First-principles data

formula	symmetry	case	theory	remark	result	measured
Rb₂AgVSe₄	Fddd, no. 70	W substituting for vanadium, 1 out of 4	HSEsol	doubtful	calculated largest spacing between adjacent energy levels near the Fermi level 1.290 eV	-
Cd₆ZnSe₃Te₄	P1, no. 1	neutral Se-on-Te antisite (site 2 of 4), 28-atom simulation cell	DFT-HSE06	-	calculated largest spacing between adjacent energy levels near the Fermi level 1.338 eV; calculated occupied-unoccupied gap 1.338 eV	-
Ga₈AsSb₇	P2, no. 3	-	HSEsol	-	calculated largest spacing between adjacent energy levels near the Fermi level 0.689 eV; calculated occupied-unoccupied gap 0.689 eV	-
scheelite calcium tungstate	-	Mg substituting for W, 1 out of 8	DFT-HSE06	-	calculated largest spacing between adjacent energy levels near the Fermi level 3.124 eV; calculated occupied-unoccupied gap 3.124 eV; net spin magnetisation per cell 4 μ_B; maximum atom-resolved spin moment 0.827 μ_B	-
Ba₂SeTe	Pmmn, no. 59	-	HISS	-	calculated largest spacing between adjacent energy levels near the Fermi level 2.634 eV; calculated occupied-unoccupied gap 2.634 eV	-
CaMg₂S₃	P3̄m1, no. 164	-	DFT-PBEsol	-	calculated largest spacing between adjacent energy levels near the Fermi level 2.658 eV; calculated occupied-unoccupied gap 2.658 eV	-
MgZnIn₄O₈	R3m, no. 160	neutral vacancy on the O sublattice (next to 3 In and 1 Zn), 28-atom simulation cell	BEEF-vdW	doubtful	calculated largest spacing between adjacent energy levels near the Fermi level 0.291 eV	-
CdHg2Zn2Se5	F222	Sb substituting for Se (next to 2 Hg and 2 Zn), 1 in 15	DFT-HSE06	-	calculated largest spacing between adjacent energy levels near the Fermi level 0.570 eV; calculated occupied-unoccupied gap 0.000 eV	-
alpha-arsenic tritelluride	C2/m, no. 12	-	HSE06+D3(BJ)	-	calculated largest spacing between adjacent energy levels near the Fermi level 0.540 eV; calculated occupied-unoccupied gap 0.540 eV	band gap = 1.0 eV (298 K)
TlNiGaF₆	P312, no. 149	neutral interstitial O atom, 27-atom simulation cell	DFT-HSE06	-	calculated largest spacing between adjacent energy levels near the Fermi level 5.777 eV; calculated occupied-unoccupied gap 5.777 eV; net spin magnetisation per cell 6 μ_B; maximum atom-resolved spin moment 1.800 μ_B	-
AlB₂N₃	P6₃mc, no. 186	Si substituting for Al, 12.5% Si-doped	TASK	-	calculated largest spacing between adjacent energy levels near the Fermi level 4.152 eV; calculated occupied-unoccupied gap 0.000 eV	-
MgHgZn₃Te₅	R3m, no. 160	Ga substituting for Mg, 1 out of 4	r²SCAN+D4	-	calculated largest spacing between adjacent energy levels near the Fermi level 0.600 eV; calculated occupied-unoccupied gap 0.000 eV	-
tetragonal STO	-	H substituting for Ti, 1 out of 8	DFT-HSE06	doubtful: the cell isn't fully relaxed	calculated largest spacing between adjacent energy levels near the Fermi level 2.196 eV; calculated occupied-unoccupied gap 0.000 eV; net spin magnetisation per cell 3 μ_B; maximum atom-resolved spin moment 0.435 μ_B	SrTiO3 (perovskite, I4/mcm): band gap = 3.25 eV (single crystal, 8 K, time-gated photoluminescence)
Y₂ScInN₄	C2/m, no. 12	neutral vacancy on the Y sublattice (site 2 of 2), 32-atom simulation cell	HISS	-	calculated largest spacing between adjacent energy levels near the Fermi level 0.953 eV; calculated occupied-unoccupied gap 0.000 eV; net spin magnetisation per cell 3 μ_B; maximum atom-resolved spin moment 0.564 μ_B	-
InGa₆P₇	R3m, no. 160	-	B1WC	-	calculated largest spacing between adjacent energy levels near the Fermi level 2.108 eV; calculated occupied-unoccupied gap 2.108 eV	-
MgTl₂Cl₄	C2/m, no. 12	O substituting for Cl (2-fold site), 12.5% O-doped	RS-DDH	-	calculated largest spacing between adjacent energy levels near the Fermi level 3.499 eV; calculated occupied-unoccupied gap 3.499 eV; net spin magnetisation per cell 1 μ_B; maximum atom-resolved spin moment 0.857 μ_B	-
B-vanadium(V) oxide	-	Rh substituting for vanadium, 1 out of 8	DFT-PBEsol	-	calculated largest spacing between adjacent energy levels near the Fermi level 0.762 eV; calculated occupied-unoccupied gap 0.070 eV	V2O5 (phase not stated): optical gap = 2.2 eV (undoped)
β-indium monoselenide	-	Te substituting for In, 1 out of 16	HSE06+D3(BJ)	-	calculated largest spacing between adjacent energy levels near the Fermi level 1.000 eV; calculated occupied-unoccupied gap 1.000 eV; net spin magnetisation per cell 1 μ_B; maximum atom-resolved spin moment 0.342 μ_B	undoped InSe (P63/mmc): band gap = 1.27 eV (300 K, optical absorption)
chalcopyrite AgAlS2	I-42d	-	r²SCANh	-	calculated largest spacing between adjacent energy levels near the Fermi level 3.206 eV; calculated occupied-unoccupied gap 3.206 eV	band gap = 3.13 eV (chalcopyrite)
molybdenum(VI) oxide-II	P2₁/m, no. 11	Ag substituting for Mo, 1 out of 8	RS-DDH	doubtful	calculated largest spacing between adjacent energy levels near the Fermi level 2.012 eV; calculated occupied-unoccupied gap 2.012 eV; net spin magnetisation per cell 1 μ_B; maximum atom-resolved spin moment 1.769 μ_B	undoped MoO3 (α, orthorhombic): band gap = 3.0 eV (bulk, approximate value)
Ga₄NP₃	P3m1, no. 156	-	B1WC	doubtful: the k-mesh, or the interpolation on it, may be too coarse	calculated largest spacing between adjacent energy levels near the Fermi level 0.378 eV; calculated occupied-unoccupied gap 0.378 eV	-
CdZn₂Se₃	I4̄m2, no. 119	-	DFT (LDA)	-	calculated largest spacing between adjacent energy levels near the Fermi level 0.666 eV; calculated occupied-unoccupied gap 0.666 eV	-
PdSnSe4	C2/m	neutral Sn vacancy, 36-atom cell	HSEsol	-	calculated largest spacing between adjacent energy levels near the Fermi level 0.458 eV; calculated occupied-unoccupied gap 0.458 eV	-
MgZn2S2Se	P3m1	Cl substituting for S (site 4 of 4), 1 in 16	WC	-	calculated largest spacing between adjacent energy levels near the Fermi level 1.665 eV; calculated occupied-unoccupied gap 0.000 eV	-
KZnB₃O₆	P1̄, no. 2	-	GW (G0W0@r²SCAN)	-	calculated largest spacing between adjacent energy levels near the Fermi level 7.248 eV; calculated occupied-unoccupied gap 7.248 eV	-
RbCd₄P₂As	R3̄m, no. 166	neutral vacancy on the P sublattice, 32-atom simulation cell	DFT-HSE06	doubtful: the moment doesn't fit the electron count, so bands are partly filled on this k-mesh	calculated largest spacing between adjacent energy levels near the Fermi level 0.488 eV; calculated occupied-unoccupied gap 0.000 eV; net spin magnetisation per cell 0.750 μ_B; maximum atom-resolved spin moment 0.052 μ_B	-
chalcopyrite-type CuPN₂	-	Rh substituting for P, 10% Rh-doped	DFT-HSE06	-	calculated largest spacing between adjacent energy levels near the Fermi level 1.674 eV; calculated occupied-unoccupied gap 1.232 eV	-
NaHf₂VF₁₁	C2/m, no. 12	-	DFT-HSE06	-	calculated largest spacing between adjacent energy levels near the Fermi level 5.254 eV; calculated occupied-unoccupied gap 4.052 eV; maximum atom-resolved spin moment 2.464 μ_B	-
CdZn₅Te₆	R3, no. 146	neutral vacancy on the Te sublattice (site 3 of 4), 24-atom simulation cell	DFT (LDA)	-	calculated largest spacing between adjacent energy levels near the Fermi level 1.283 eV; calculated occupied-unoccupied gap 1.283 eV	-
In₄GaAl₃N₈	Cm, no. 8	neutral vacancy on the N sublattice (site 3 of 8), 32-atom simulation cell	TASK	-	calculated largest spacing between adjacent energy levels near the Fermi level 2.150 eV; calculated occupied-unoccupied gap 0.000 eV	-
Hg₃Zn₂Te₅	Cm, no. 8	Cu substituting for Zn, 1 out of 6	DFT-HSE06	-	calculated largest spacing between adjacent energy levels near the Fermi level 0.620 eV; calculated occupied-unoccupied gap 0.000 eV	-
TlAsTe2	R3m	neutral Te-on-Tl antisite, 28-atom cell	DFT-HSE06	-	calculated largest spacing between adjacent energy levels near the Fermi level 0.238 eV; calculated occupied-unoccupied gap 0.000 eV	undoped TlAsTe2 (amorphous): optical gap = 0.62 eV (300 K)